Simulation summary

B4Hf2Mo3 (Pnma) by r²SCAN => number of 5d electrons per hafnium atom in filled states 2.9, centre of gravity of the occupied Hf 5d states with respect to the Fermi energy -3.10 eV, number of 4d electrons per molybdenum atom in filled states 5.1, centre of gravity of the occupied Mo 4d states with respect to the Fermi energy -3.22 eV, number of 2p electrons per boron atom in filled states 2.5, centre of gravity of the occupied B 2p states with respect to the Fermi energy -3.82 eV
As2Cs2O9U (Pmmn) by r²SCAN => energy offset between the first and second valence bands 0.00 eV
Ag2Se3Te2 (P-1) by r²SCAN+rVV10 => first-neighbor distance r(Ag–Se) 2.55 Å, first-neighbor distance r(Te–Se) 2.75 Å
La2V2N5 (C2/m) by r²SCAN => average QTAIM charge of La 1.92 e, average QTAIM charge of V 1.86 e, average QTAIM charge of N -1.51 e
MoNbV2 (Pmma) by r²SCAN => d_NN(V–V) 2.44 Å, first-neighbor distance r(Nb–Mo) 2.70 Å, first-neighbor distance r(V–Mo) 2.70 Å
C8H8BrNO4S (P-1) by r²SCAN+rVV10 => volume per atom 10.4 Å3/atom; vs measured: volume 11.20 Å³/atom (296 K, diffraction)
hcp Hf (P6_3/mmc) by r²SCAN => calculated electronic band gap E_g with SOC included 0.00 eV; vs measured: band gap 0 eV (a metal, no gap)
Ba3Pt4In7 (C2/m) by r²SCAN => average QTAIM charge of Ba 1.23 e, average QTAIM charge of Pt -1.33 e, average QTAIM charge of In 0.23 e